Simulation summary

According to r²SCAN, hexagonal Re3B4 [P63/mmc] has a shear modulus of 249 GPa and a Young's modulus of 605 GPa. According to rev-vdW-DF2, monoclinic Ga8SnO12F4 [C2/m] has a volume of 11.4 Å³/atom. According to r²SCAN, La3CuO3Se2 [P4/nmm] has a bulk modulus of 78 GPa. According to RPBE, the (11-20) surface of LaNi2Zn3 [P6/mmm] has an adsorption energy of N by RPBE of -1.28 eV. At the r2SCAN+D4 level, rhombohedral BO [R-3m] shows a magnetic moment of 0.00 μB/atom. According to r²SCAN, monoclinic Ir2Ga [P2/m] has a volume of 14.1 Å³/atom. According to r²SCAN, tetragonal BaTaN2 [P4/nmm] has a surface energy of the lowest termination of the easiest face of 0.21 J/m² and a work function of the lowest termination of the easiest face of 3.08 eV. According to r²SCAN, the (10-10) surface plane of hexagonal Mg2CuZn3 [P63/mmc] has a work function of 4.13 eV. At the r²SCAN level, monoclinic Ba2Be2ThO6 [C2/m] shows a shear modulus of 36 GPa and a Young's modulus of 96 GPa. According to HSE06, as a correction to r2SCAN, the (110) surface plane of tetragonal Rb2MgO2 [P42/mbc] (remark: the crystal distorts in a learned potential) has an electron affinity by HSE06 of 0.24 eV and an ionisation energy by HSE06 at the most stable face of 2.85 eV. According to HSE06, Ca3Mn2Si3O12 [C2/c] has a volume of 11.0 Å³/atom. Measurements on Ca3Mn2Si3O12 (Ia-3d) find a volume of 10.99 Å³/atom (diffraction). At the G₀W₀@r2SCAN (with r2SCAN's spin-orbit coupling added) level, trigonal CaMg2SbI3 [P-3m1] shows a theoretical least direct gap by G0W0 with spin-orbit coupling of 2.86 eV and a theoretical excess of the least direct gap over the band gap by G0W0 with spin-orbit coupling of 0.69 eV. At the the study of a defect (r2SCAN, against HSE06's band edges) level, a hydrogen interstitial defect in hexagonal YCu2ScTeSe3 [P63mc] shows a defect's formation energy in mid-gap, under the growth that favours it of 1.41 eV. At the r²SCAN level, cubic Ce3ZrO8 [Pm-3m] shows a volume of 12.8 Å³/atom. At the HSEsol level, orthorhombic Ca7Ta16PoO48 [Fmm2] shows a volume of 12.8 Å³/atom. According to r2SCAN+U+rVV10, monoclinic Ba2VI6 [P21/c] has a formation energy of -1.65 eV/atom. According to r²SCAN, tetragonal Ta2Ge3 [I4/mmm] has a volume of 16.3 Å³/atom. According to r²SCAN, tetragonal Pt8Zn [I4/mmm] has a magnetic moment of 0.00 μB/atom. At the r²SCAN level, triclinic ZnGa2TeS3 [P1] shows a volume of 23.5 Å³/atom. According to r²SCAN, the (10-10) surface plane of hexagonal HfRhAs [P63mc] has a work function of 4.52 eV. According to r²SCAN, Mo2Be3Si [P4332] has a magnetic moment of 0.00 μB/atom. According to HSE06, Cu2InAlSe4 [I-4] has a theoretical least direct gap of 1.50 eV, a theoretical band gap with spin-orbit coupling of 1.43 eV, a density of 5.19 g/cm³ and an energy above competing phases of 3 meV/atom. According to r2SCAN+rVV10, Ir4Si3As2Te3 [P1] has a shear modulus of 99 GPa and a Young's modulus of 244 GPa. According to r²SCAN, orthorhombic LiZr3Pd2N [Pmma] has an elongation of the equilibrium shape of 1.01, a flatness of the equilibrium shape of 1.52, a share of the equilibrium shape on its main form of face of 29 %, a mean surface energy of the equilibrium shape of 1.31 J/m², a formation energy of a 5 nm particle of -0.640 eV per atom and a sphericity of the equilibrium shape of 0.92. According to r²SCAN, the (113) surface plane of tetragonal ThPt5Si [P4/mmm] has a work function of 4.68 eV. According to r2SCAN+rVV10, the (10-10) surface of CaSnF6 [P-31c] has a semilocal electron affinity of 3.57 eV and a semilocal ionisation energy of 10.12 eV. According to HSE06, K2Sn2O3 [Pmmn] has a theoretical band gap of 1.76 eV. According to r²SCAN, Zr2GePS2 [P-4m2] has a volume of 17.4 Å³/atom. According to r2SCAN+U, Ni16SnSi7O32 [P-43m] has a volume of 9.6 Å³/atom. According to r²SCAN, cubic Ti4Co4SnSb3 [P-43m] has a density of 7.49 g/cm³, a cohesive energy of 4.60 eV/atom and a states at Fermi level of 0.883 per eV per atom. At the r²SCAN level, trigonal BiGaWO6 [P31c] shows an electronic permittivity by r2SCAN of 5.27. According to r2SCAN+rVV10, hexagonal CsLi3Ba4As3 [P-6m2] has a formation energy of -0.93 eV/atom.